First-principles data

crystal & space group & system & method & remark & calculated smallest direct gap [eV] & lab value \\
\hline
barium nickel fluoride & Cmc21 & - & HSE06+D3 & - & 6.22 & - \\
K2PdSe10 & Pbam & using the r2SCAN-rVV10 relaxed structure & LC-ωPBE & - & 6.29 & - \\
vanadium(III) oxychloride & Pmmn & using the Hubbard-U-corrected r2SCAN-rVV10 structure & G0W0 from HSE06 & - & 3.65 & optical gap 2.1 eV (roughly, at an unstated temperature, by optical absorption, on thin flakes) \\
Li2WO3(TeO3) & P21/c & with r2SCAN cell and atomic positions & r2SCANh & - & 4.79 & - \\
orthorhombic perovskite terbium scandate & - & - & HSE06 & 4f levels left out & 6.37 & TbScO3 (Pnma): band gap 5.61 eV (film, ellipsometry) \\
kesterite-type copper zinc germanium selenide & - & with r2SCAN cell and atomic positions & HSE06 & - & 1.05 & band gap 1.38 eV (powder, diffuse reflectance) \\
spinel zinc cobaltite & - & - & HSE06 & - & 4.06 & ZnCo2O4 (Fd-3m): band gap 1.3 eV (film, x-ray photoemission and absorption with optical spectroscopy) \\
NaSb & P21/c & - & AM05 & - & 0.61 & band gap 0.82 eV \\